Simulation summary

Calculations on the (100) surface plane of α-PbO2-type germanium(IV) oxide (slab thickness = 4.3 Å) with PBEsol yield an ionization potential of 8.18 eV.
With Stillinger-Weber (force field), we obtain for cadmium(II) telluride a volume of 34.0 Å³/atom. Experiment gives it a volume of 34.01 Å³/atom (diffraction).